DFT results

ZrTaSe4 in P-3m1 was studied in rev-vdW-DF2, where its volume per atom equals 23 Å3/atom.

Within DFT-LDA, SrPdSb2O6 in R3 is found to have a volume per atom of 14 Å3/atom.

Within r2SCAN meta-GGA, LaVSe4 in I4_1/a is found to have a volume per atom of 27 Å3/atom.

Within rVV10, C3H8ClNO4 in P2_1/c is found to have a volume per atom of 9 Å3/atom. In the lab, it shows a volume of 9.71 Å³/atom (293 K, diffraction).

Within vdW-DF-cx, SnTe3 in P4/nmm (initial symmetry P21/m) is found to have a volume per atom of 31 Å3/atom.

Within r2SCAN meta-GGA, Pb4Ge3Sn in Amm2 (at 1 GPa) is found to have a volume per atom of 33 Å3/atom.

HfZr2Ni4As4 in Pm was studied in DFT (PBEsol), where its volume per atom equals 16 Å3/atom.

ordered PtSe1.2Te0.8 in P-3m1 was studied in r2SCAN+rVV10, where its volume per atom equals 22 Å3/atom.

BiAsOS2 in P4/nmm was studied in MACE-MPA-0+D3(BJ) (machine-learned potential), where its volume per atom equals 19 Å3/atom.

Within r2SCAN meta-GGA, TlNO2 in P3_121 (biaxial ε_∥ = +2.4%, (0001) plane) is found to have a volume per atom of 17 Å3/atom.

Within PET-OMat-S (machine-learned potential), MgV2B6 in P6/mmm is found to have a volume per atom of 8 Å3/atom.

Within GFN1-xTB (tight binding), anti-CdI2-type Ti2O (under uniaxial strain of +1% in the [0001] direction) is found to have a volume per atom of 13 Å3/atom.